Task: estimate the GFN1-xTB (tight binding) result for AlGaP2 [P-4m2, no. 115].
Answer: atomic volume 21.9 Å^3/atom

Q: What does PET-OMAD-S (machine-learned potential) give for Ba3Br2N2Sr [Pm, no. 6]?
A: The atomic volume is 27.3 Å^3/atom.

Q: What does DFT-LDA give for zincblende zinc selenide?
A: The atomic volume is 21.4 Å^3/atom.
Experimentally, it has a volume of 22.55 Å³/atom (diffraction).

Task: estimate the PET-OMAD-S (machine-learned potential) result for AuIr [Pm-3m, no. 221].
Answer: atomic volume 15.5 Å^3/atom

Task: estimate the PBEsol+D3(BJ) result for cubic barium fluoride.
Answer: atomic volume 18.8 Å^3/atom
In experiments on it, the volume is 19.86 Å³/atom (diffraction).

Q: What does PBE+D3(BJ) give for AlIn2P3 [I-4m2, no. 119]?
A: The atomic volume is 23.8 Å^3/atom.

Task: estimate the DFT (PBE) result for rock-salt CaSe [Fm-3m].
Answer: atomic volume 26.7 Å^3/atom

Q: What does PET-OMat-S+D3(BJ) (machine-learned potential) give for tetragonal barium peroxide (at 2.5 GPa)?
A: The atomic volume is 16.3 Å^3/atom.
Experimentally, BaO2 (I4/mmm) at ambient pressure has a volume of 16.33 Å³/atom (diffraction).

Q: What does DFT (PBE) give for fluorite-type LaH2 [Fm-3m] (+0.5% biaxial strain in the (001) plane)?
A: The atomic volume is 15.1 Å^3/atom.
Measurements on unstrained LaH2 (Fm-3m) find a volume of 15.09 Å³/atom (diffraction).

Q: What does DFT-LDA give for CaZn5 [P6/mmm, no. 191]?
A: The atomic volume is 15.9 Å^3/atom.

Task: estimate the PET-MAD-S 1.6+D3(BJ) (machine-learned potential) result for B2NP [P-4m2, no. 115] (-0.5% biaxial strain in the (001) plane).
Answer: atomic volume 8.5 Å^3/atom

Task: estimate the DFT (PBEsol) result for AlB2-type yttrium diboride.
Answer: atomic volume 11.8 Å^3/atom
In experiments on it, the volume is 12.12 Å³/atom (diffraction).

Q: What does PET-OMAD-S (machine-learned potential) give for α-N2SZr2?
A: The atomic volume is 14.2 Å^3/atom.
As measured, it has a volume of 14.43 Å³/atom (diffraction).

Task: estimate the optB88-vdW result for HgSSe2Zn2 [I-4m2, no. 119].
Answer: atomic volume 23.8 Å^3/atom

Q: What does DFT (PBEsol) give for fluorite-type mercuric fluoride?
A: The atomic volume is 14.2 Å^3/atom.
As measured, it has a volume of 14.17 Å³/atom (diffraction).

Q: What does PET-OMat-S (machine-learned potential) give for fcc calcium?
A: The atomic volume is 42.1 Å^3/atom.
Experimentally, it has a volume of 43.34 Å³/atom (diffraction).

Task: estimate the DFT (PBEsol) result for TiInN2 [P4/mmm] (1 + 1 superlattice).
Answer: atomic volume 11.1 Å^3/atom

Q: What does DFT-LDA give for lithium cyanamide [I4/mmm, no. 139] (+1.5% biaxial strain in the (001) plane)?
A: The atomic volume is 11.3 Å^3/atom.
In the lab, unstrained Li2CN2 (I4/mmm) shows a volume of 11.78 Å³/atom (diffraction).

Task: estimate the PET-OMAD-S (machine-learned potential) result for AlCu [Pm-3m, no. 221].
Answer: atomic volume 12.9 Å^3/atom
Experimentally, AlCu (C2/m) has a volume of 14.03 Å³/atom (diffraction).

Q: What does DFT (PBE) give for Al2PSb [R-3m, no. 166]?
A: The atomic volume is 19.9 Å^3/atom.

Q: What does MACE-MPA-0 (machine-learned potential) give for CGeTi2 MAX phase [P63/mmc, no. 194]?
A: The atomic volume is 13.4 Å^3/atom.

Task: estimate the Tersoff (force field) result for wurtzite ZnO [P63mc] (+2% uniaxial strain along [0001]).
Answer: atomic volume 11.9 Å^3/atom
As measured, unstrained ZnO (P63mc) has a volume of 11.90 Å³/atom (293 K, diffraction).

Task: estimate the DFT (PBE) result for NiSi3P4 [I-42m].
Answer: atomic volume 17.8 Å^3/atom
When NiSi3P4 (I-42m) is measured, the volume is 17.22 Å³/atom (diffraction).

Task: estimate the PET-MAD-S 1.6 (machine-learned potential) result for GaB3P4 [P-43m].
Answer: atomic volume 13.6 Å^3/atom